Q: What does HSE06@PBE give for Pb6SeTe5 in C2/m (+2.4% equibiaxial strain in (100))?
A: The calculated smallest direct gap is 1.094 eV.

Q: What does PET-OMAD-S (machine-learned potential) give for NiSe in Fm-3m (+0.5% equibiaxial strain in (001))?
A: The volume is 14.8 Å³/atom.
In experiments on unstrained NiSe (P63/mmc), the volume is 15.55 Å³/atom (diffraction).

Task: estimate the PBEsol result for Sc2BC2 in I4/mmm.
Answer: density of states within about 0.2 eV of the Fermi level 0.381 states/eV per atom

Q: What does PBEsol give for NbWGe2Si2 in Cm (+2% equibiaxial strain in (001), other strain components zero)?
A: The density of states within about 0.2 eV of the Fermi level is 0.276 states/eV per atom, the energy relative to the unstrained cell is 15.59 meV/atom and the mean in-plane stress, positive in tension is 8.347 GPa.

Task: estimate the HSE03 result for Pb2TiSnO6 in P4mm (+1% axial strain in the [001] direction).
Answer: calculated band gap 2.72 eV

Task: estimate the MACE-MPA-0 (machine-learned potential) result for TaNbC in P3m1.
Answer: elastic constant C44 80.07 GPa, Poisson's ratio (Hill average) 0.322, longitudinal speed of sound in a polycrystal 5.922 km/s, transverse speed of sound in a polycrystal 3.036 km/s and elastic Debye temperature 421.1 K

Q: What does LDA give for ordered InAs0.5P0.5 in P-4m2 (+2.4% equibiaxial strain in (001))?
A: The energy relative to the unstrained cell is 7.644 meV/atom and the mean in-plane stress, positive in tension is 1.909 GPa.

Q: What does PBE+U give for La2MnSbO7 in Imma?
A: The lattice constant a is 7.375 Å, the lattice constant b is 7.680 Å and the lattice constant c is 10.73 Å.

Q: What does rev-vdW-DF2 give for TiPtSe4 in P-3m1 (-2% biaxial strain in the (0001) plane)?
A: The lattice constant a is 3.586 Å, the lattice constant c is 11.41 Å, the density is 7.305 g/cm³, the mean distance to the nearest neighbour is 2.536 Å, the shortest distance from Se to its first shell of neighbours is 2.501 Å and the longest distance from Se to its first shell of neighbours is 2.571 Å.

Task: estimate the PBEsol result for ScTaPd6 in P4/mmm (+3% axial strain in the [110] direction).
Answer: lattice constant a 3.974 Å, lattice constant c 7.753 Å, density 11.73 g/cm³, mean distance to the nearest neighbour 2.741 Å, shortest distance from Ta to its first shell of neighbours 2.734 Å and longest distance from Ta to its first shell of neighbours 2.855 Å

Q: What does r2SCAN give for ordered In0.5Al0.5Sb in P3m1 (+2% strain along [11-20], no Poisson relaxation)?
A: The mean distance to the nearest neighbour is 2.730 Å, the shortest distance from In to its first shell of neighbours is 2.807 Å and the longest distance from In to its first shell of neighbours is 2.852 Å.

Q: What does PBE+D3(BJ) give for B3 ZnO?
A: The formation energy is -1.44 eV/atom.
In experiments on ZnO (P63mc), the formation enthalpy is -348.28 kJ/mol (298.15 K).

Task: estimate the RPBE result for TaNb2C3 in I4/mmm (same cell size and shape as TaNb2N3).
Answer: density of states within about 0.2 eV of the Fermi level 0.284 states/eV per atom

Task: estimate the PBE result for γ-Co2SiO4 (-1.5% equibiaxial strain in (001)) (remark: doubtful).
Answer: mean in-plane stress, positive in tension -5.240 GPa

Q: What does LDA give for Hf2ZrGeS8 in P-42m (at 5 GPa)?
A: The lattice constant a is 5.996 Å, the lattice constant c is 6.031 Å, the density is 5.952 g/cm³, the mean distance to the nearest neighbour is 2.372 Å and the mean distance from the Ge site to its 4 nearest neighbours is 2.235 Å.

Task: estimate the LDA result for TlMnO3 in R3c.
Answer: magnetic moment 0.71 μB/atom

Task: estimate the PET-MAD-S 1.6 (machine-learned potential) result for BaFe2Al9 in P6/mmm (-0.5% biaxial strain in the (0001) plane).
Answer: volume 17.9 Å³/atom

Task: estimate the PBE+D3(BJ) result for Al3PAs2 in I-4m2 (+2.25% strain along [100], no Poisson relaxation).
Answer: calculated band gap 1.45 eV

Task: estimate the PBEsol result for a sheet of MoSSe (+2% biaxial strain in its plane) (remark: doubtful).
Answer: electron affinity 4.62 eV

Task: estimate the rev-vdW-DF2 result for thortveitite-type In2Ge2O7 (+1% axial strain in the [010] direction).
Answer: calculated band gap 1.93 eV
When unstrained In2Ge2O7 (C2/m) is measured, the band gap is 4.43 eV.

Q: What does PBE give for HfSiO4 in Cmmm?
A: The formation energy is -2.82 eV/atom.
When HfSiO4 (I41/amd) is measured, the formation enthalpy is -2050 kJ/mol, or -3.542 eV/atom (powder, 298 K, drop solution calorimetry).

Task: estimate the revPBE result for Cu2S in Pn-3m.
Answer: volume 21.2 Å³/atom
Experiment gives Cu2S (P43212) a volume of 15.02 Å³/atom (diffraction).

Q: What does PBEsol+U give for ScAg in Pm-3m (same cell size and shape as LaAg)?
A: The density of states within about 0.2 eV of the Fermi level is 1.129 states/eV per atom.

Task: estimate the MACE-MPA-0 (machine-learned potential) result for B2 NiAl in Pm-3m (+3.6% uniaxial strain along [001], other dimensions held) (remark: without LO-TO splitting).
Answer: highest zone-center phonon 253 cm-1